| crystal | space group | functional | remark | result | measured |
|---|---|---|---|---|---|
| rock-salt nickel monoxide | - | revPBE | - | static permittivity 27.3 | static permittivity = 12 (298 K, above 100 kHz) |
| KSb | P21/c | r²SCAN0 | - | calculated band gap 2.00 eV | band gap = 0.9 eV |
| Sb2O3 | Fd-3m | r²SCAN+rVV10, corrected for spin-orbit coupling | - | calculated band gap 3.31 eV | band gap = 4.2 eV (senarmontite) |
| BBi3O9Te | P63 | vdW-DF-cx | - | lattice constant a 8.814 Å; lattice constant c 5.781 Å | a = 8.751, c = 5.898 Å (293 K, diffraction) |
| chalcopyrite zinc germanium arsenide | - | HSEsol | - | isotropic shear modulus 45.2 GPa; isotropic Young's modulus 113 GPa; isotropic Poisson's ratio 0.248; elastic constant C11 116 GPa; elastic constant C12 53.0 GPa; elastic constant C13 54.5 GPa | - |
| YbPO4 | I41/amd | rVV10 | - | spin moment of Yb 0.84 μB | - |
| jamesonite FePb4S14Sb6 | - | GGA-PBEsol | of the electrons alone, at long wavelengths | refractive index 4.52; birefringence 0.917 | - |
| tungsten(VI) oxytetrachloride | I4 | r²SCAN+D3 | D3 may have made this false; without LO-TO splitting | top optical phonon 826 cm-1 | - |